PBEsol run on NaScSe2O6 (Pnma) finished: volume = 14.2 Å³ per atom [lab value: volume 14.24 Å³/atom (298 K, diffraction)]
PET-MAD-S 1.6 (machine-learned potential) run on Ti₃WSi₄ (Pmm2, orthorhombic), +0.5% biaxial strain in the (001) plane finished: volume = 14.7 Å³ per atom
Tersoff (force field) run on wurtzite SiGe (P6₃mc, hexagonal) (remark: without LO-TO splitting) finished: highest zone-center phonon frequency = 447 cm⁻¹ [lab value: Si0.5Ge0.5 (diamond-type random alloy, Fd-3m): highest zone-centre phonon 490 cm⁻¹ (film, 300 K, Raman scattering)]
LDA run on Se (Pm-3m), started as R-3m finished: density of states within about 0.2 eV of the Fermi level = 0.468 states/eV per atom, mean Fermi velocity = 16.64 10⁵ m/s, energy relative to the Pm-3m structure = 0.00 meV/atom
PBEsol run on hexagonal CdTe (remark: doubtful) finished: static dielectric constant = 11.6 [lab value: CdTe (zincblende, F-43m): static permittivity 10.2 (300 K)]
MACE-MPA-0 (machine-learned potential) run on Fe₃Mn₂ (C2/m, monoclinic) finished: formation energy = 0.06 eV per atom
PET-OMat-S+D3(BJ) (machine-learned potential) run on Mo₃WS₅Se₃ (Pm, monoclinic), +1% uniaxial strain along [010] finished: energy relative to the unstrained cell = 1.059 meV/atom, uniaxial stress, positive in tension = 1.795 GPa
rigid-ion Morse (force field) run on Ti₂SnBa₃O₉ (P4/mmm, tetragonal) finished: elastic constant C44 = 117.6 GPa, Poisson's ratio (Hill average) = 0.261, longitudinal speed of sound in a polycrystal = 6.596 km/s, transverse speed of sound in a polycrystal = 3.753 km/s, elastic Debye temperature = 525.1 K
PBEsol run on VLiCs₂S₄ (Fddd, orthorhombic), +2.4% uniaxial strain along [010], other dimensions held finished: mean distance to the nearest neighbour = 2.523 Å, shortest distance from Cs to its first shell of neighbours = 3.529 Å, longest distance from Cs to its first shell of neighbours = 3.865 Å
EAM (force field) run on CuAu₂Co (C2/m, monoclinic), at 6 GPa finished: volume = 13.8 Å³ per atom
PBE+D3 run on Al6Se5S (Cm) finished: hole mass (harmonic mean over directions) = 0.449 m_e
PBE run on LuYAl2O6 (Imm2) finished: transverse speed of sound in a polycrystal = 3.792 km/s, elastic Debye temperature = 577.8 K
PW91 run on B2 CsCl, -0.5% biaxial strain in the (111) plane finished: theoretical band gap = 5.09 eV [lab value: unstrained CsCl (Pm-3m): band gap 8.3 eV]
PBE run on Ti₂NbHfO₈ (Pm, monoclinic), +1.2% shear strain between [100] and [010] finished: largest spin moment on one atom = 0.281 μB, energy relative to the unstrained cell = 0.508 meV/atom, shear stress = 1.164 GPa
PBEsol run on Nb₃TaAsP₃ (Cm, monoclinic), +3% biaxial strain in the (001) plane (remark: doubtful) finished: density of states within about 0.2 eV of the Fermi level = 0.157 states/eV per atom
rev-vdW-DF2 run on ScB₂N₃ (P-6m2, hexagonal) finished: theoretical band gap = 0.00 eV
Stillinger-Weber (force field) run on Zn₃SSe₂ (P3m1, trigonal) finished: volume = 21.9 Å³ per atom
PBEsol+D3(BJ) run on Al₂TeSe, isolated sheet (remark: doubtful: it includes the strain energy of another functional's geometry) finished: formation energy = -0.30 eV per atom
GFN1-xTB (tight binding) run on brookite (TiO₂) finished: hole mass (harmonic mean over directions) = 2.801 m_e [lab value: TiO2 (anatase, I41/amd): hole mass 0.8 m_e]
PBE+D3(BJ) run on NbVTe₄ (P-6m2, hexagonal) finished: net magnetic moment = 0.13 μB per atom
LDA run on Al2SeS (P-6m2) finished: theoretical band gap = 1.05 eV
PBEsol run on AlYO₃ (R-3c, rhombohedral), +1% biaxial strain in the (0001) plane finished: energy relative to the unstrained cell = 2.868 meV/atom, mean in-plane stress, positive in tension = 4.832 GPa
PBE run on BaSnO3 (Imma) finished: volume = 14.6 Å³ per atom [lab value: BaSnO3 (Pm-3m): volume 13.87 Å³/atom (diffraction)]
r²SCAN run on stannite-type FeCu₂GeSe₄, on the lattice of Cu2FeSnSe4 finished: net magnetic moment = 0.00 μB per atom